DFT results

| formula | space group | case | method | remark | result | measured |
|---|---|---|---|---|---|---|
| lanthanum-doped wurtzite GaN (33.3% of cation sites) | - | (0001) film, equibiaxial strain +2%, one SQS realization, cell contents Ga₃₂La₁₆N₄₈ | PBEsol | not checked against measurements | lattice constant a 3.500 Å; lattice constant c 5.399 Å | - |
| polar Pca2₁ phase of Hf₀.₅Zr₀.₅O₂ with 6.25 cat.% La and compensating vacancies on 1.56% of O sites | - | zero stress, one Hf₁₅Zr₁₅La₂O₆₃ special quasirandom structure (SQS) | LDA | not checked against measurements | lattice constant a 5.225 Å; lattice constant b 5.022 Å; lattice constant c 5.058 Å | - |
| wurtzite Al0.83Sc0.17N with Gd on 16.7% of the cation sites | - | stress-free, one quasi-random Al32Sc8Gd8N48 cell | r²SCAN | not checked against measurements | lattice constant a 3.314 Å; lattice constant c 5.127 Å | - |
| beryllium-doped wurtzite ZnO (25% of cation sites) | - | zero stress, one Zn₃₆Be₁₂O₄₈ special quasirandom structure (SQS) | HSE06 | not checked against measurements | lattice constant a 3.106 Å; lattice constant c 4.995 Å | - |
| Cd₃Au | P6₃cm | - | r²SCAN | - | lattice constant a 8.214 Å; lattice constant c 8.561 Å | a = 8.147, c = 8.511 Å (diffraction) |
| polar Pca2₁ phase of HfO₂ with 6.25 cat.% Sr and compensating vacancies on 3.12% of O sites | - | (001) film, equibiaxial strain +2%, one SQS realization, cell contents Hf₃₀Sr₂O₆₂ | PBEsol | not checked against measurements | lattice constant a 5.359 Å; lattice constant b 5.123 Å; lattice constant c 5.033 Å | - |
| ZB GaN:Zn,O (2.08% of cations replaced by Zn, 2.08% of anions by O) | - | zero stress, one Ga₄₇ZnN₄₇O special quasirandom structure (SQS) | PBEsol | not checked against measurements | lattice constant a 4.500 Å | - |
| zinc blende ZnO with Mg on 25% of the cation sites | - | stress-free, one quasi-random Zn36Mg12O48 cell | r²SCAN | not checked against measurements | lattice constant a 4.553 Å | - |
| beryllium-doped wurtzite ZnO (25% of cation sites) | - | (0001) film, equibiaxial strain 0%, one SQS realization, cell contents Zn₃₆Be₁₂O₄₈ | r²SCAN | not checked against measurements | lattice constant a 3.097 Å; lattice constant c 4.989 Å | - |
| wurtzite AlN with Ga on 16.7% of the cation sites and La on 16.7% of the cation sites | - | stress-free, one quasi-random Al32Ga8La8N48 cell | LDA | not checked against measurements | lattice constant a 3.233 Å; lattice constant c 5.172 Å | - |
| Al₀.₇₅Sc₀.₂₅N with 6.25% cation-site Ge doping compensated by 2.08% cation-site vacancies in the layered-hexagonal (h-BN-type) phase, layers held planar | - | zero stress, one Al₃₂Sc₁₂Ge₃N₄₈ special quasirandom structure (SQS) | PBEsol | not checked against measurements | lattice constant a 3.402 Å; lattice constant c 4.267 Å | - |
| polar orthorhombic (Pca21) Hf0.5Zr0.5O2 with Y on 3.12% of the cation sites and H on 1.56% of the anion sites | - | stress-free, one quasi-random Zr16Hf15YO63H cell | r²SCAN | not checked against measurements | lattice constant a 5.270 Å; lattice constant b 5.059 Å; lattice constant c 5.089 Å | - |